perturbation theory (r2SCAN) predicts that NaIn5Te8 [I-4m2] (temperature: 600, bands: hse06, carriers: holes, doping: 19) has an electronic contribution to the dielectric constant as entered in AMSET of 8.2. r2SCAN meta-GGA gives BaSi7P10 [P1] an Eg(r2SCAN)/⟨me*⟩ of 2.6 eV/mₑ. r2SCAN meta-GGA gives CsZn2Bi2 [I4/mmm] an E_form of -0.2 eV atom⁻¹. r2SCAN meta-GGA gives zincospiroffite (Zn2Te3O8) (temperature: 300) a r2SCAN Boltzmann-transport lattice thermal conductivity κl along the best-conducting direction at 300 K of 2.41 W/m·K, an average LTC at 300 K excluding isotope scattering, from r2SCAN Boltzmann transport calculations of 1.88 W/m·K, a four-phonon contribution to the total scattering rate of heat-carrying phonons at 300 K (BTE, r2SCAN) of 15.3 %, a phonon mean free path at 50% cumulative lattice thermal conductivity at 300 K (BTE, r2SCAN) of 14.1 nm, a r2SCAN phonon thermal conductivity in the a direction at 300 K from Boltzmann transport theory of 2.14 W/m·K and a phonon thermal conductivity along b at 300 K from r²SCAN Boltzmann transport calculations of 1.64 W/m·K. HSE06 hybrid DFT gives phenacite-type Zn2GeO4 (temperature: 300) a largest principal value of the lattice thermal conductivity tensor at 300 K (HSE06, phonon BTE) of 10.08 W/m·K, an average isotopically pure lattice thermal conductivity at 300 K (BTE, HSE06) of 6.83 W/m·K, a Γ_4ph/Γ_total of heat-carrying modes (300 K, BTE, HSE06) of 9.7 %, a cutoff MFP giving half of the total lattice thermal conductivity at 300 K by the BTE with the HSE06 hybrid functional of 64.9 nm, a 300 K lattice thermal conductivity (LTC) along a from the Peierls–Boltzmann equation using HSE06 of 5.06 W/m·K and a HSE06-BTE κl ∥ b at 300 K of 5.06 W/m·K. G0W0 from r2SCAN, with spin-orbit coupling where it matters, averaged at 300 K, over all directions gives Ag2HgGeTe2S2 [C2] a mean effective mass of conduction electrons from one-shot GW of 0.13 m_0. r2SCAN meta-GGA predicts that Ca2BiScGe2O9 [P2_1/c] has a calculated density of 4.92 g/cm^3, a ΔE vs. competing phases of 72 meV per atom and an energy of cohesion of 5.42 eV atom⁻¹. HSE06 hybrid DFT gives Ga2Te5 [I4/m] a calculated Eg^dir of 1.56 eV and a calculated Eg (with SOC) of 1.44 eV. In experiments on Ga2Te5 (I4/m), the smallest direct gap is 1.36 eV (film, optical absorption corrected for scattering). r2SCAN meta-GGA predicts that the (10-11) surface of SrIr2O6 [P-31m] has an ionization potential (IP) of 5.3 eV. r2SCAN meta-GGA gives MnOsAl3 [I4mm] a shear modulus of 95 GPa and a modulus of elasticity of 234 GPa. r2SCAN meta-GGA predicts that Mg2Cu3Ga [R-3m] has a total magnetic moment per atom of 0.0 μB/atom. HSE06 hybrid DFT gives PbLaCuSe3 [Pnma] a calculated VBM–CBM gap of 1.7 eV. an optimally tuned hybrid with spin-orbit coupling gives B2AsP [I-42d] a calculated VBM–CBM gap of 1.9 eV. r2SCAN+rVV10 gives Cs2LiPd3RhTe6 [R-3m] an E_form of -0.7 eV atom⁻¹. r2SCAN, from the Fermi surface gives theta-TaN a mean intraband plasma frequency of 0.95 eV. HSE06+D3 gives Rb2HfO3 [Cmcm] a calculated Eg^dir of 5.28 eV and a calculated density of 5.90 g/cm^3. r2SCAN meta-GGA predicts that Mg2TiVWN5 [P63mc] has a bulk modulus B of 249 GPa. Boltzmann equation in PET-MAD, on a structure that the potential relaxed and DFT didn't predicts that MgAl2O4 [Fd-3m] (temperature: 300) has an average κL at 300 K (MLIP, BTE) of 33.72 W/m·K, a maximum directional lattice thermal conductivity κ_lat at T = 300 K (BTE with MLIP force constants) of 33.72 W/m·K, a lowest directional lattice thermal conductivity at 300 K from the Boltzmann transport equation with a machine-learning interatomic potential of 33.72 W/m·K, a lattice thermal conductivity anisotropy ratio κ_max/κ_min at 300 K (BTE, machine-learned potential) of 1.00, a MLIP-BTE average κ_lat at 300 K with no isotope scattering of 34.18 W/m·K and a mean ratio of phonon linewidth to phonon frequency at 300 K from the Boltzmann equation with MLIP force constants of 0.79 %. Experimentally, MgAl2O4 (Fd-3m) has a thermal conductivity of 14.6 W/(m K) (spinel, 298 K). rev-vdW-DF2 predicts that SiSeS [Pmmn] has a total magnetic moment per atom of 0.0 μB/atom. r2SCAN meta-GGA predicts that the (1 1 0) surface of Mo3C2 [Pmn2_1] has a surface energy per unit area of 2.7 J/m2. r2SCAN meta-GGA gives Cs2YReN4 [Pmn2_1] a calculated density of 5.44 g/cm^3, a ΔE vs. competing phases of 25 meV per atom and an energy of cohesion of 4.85 eV atom⁻¹. r2SCAN+rVV10 gives LiW3Te3 [P6_3/m] a total magnetic moment per atom of 0.0 μB/atom. r2SCAN meta-GGA predicts that the (0 1 0) surface of Gd2Mn2Ni5Cu3 [Cmcm] has a vacuum work function of 3.8 eV. r2SCAN+rVV10 gives Na3Sc3Zr2O6N2 [R-3m] a shear modulus of 95 GPa and a modulus of elasticity of 231 GPa.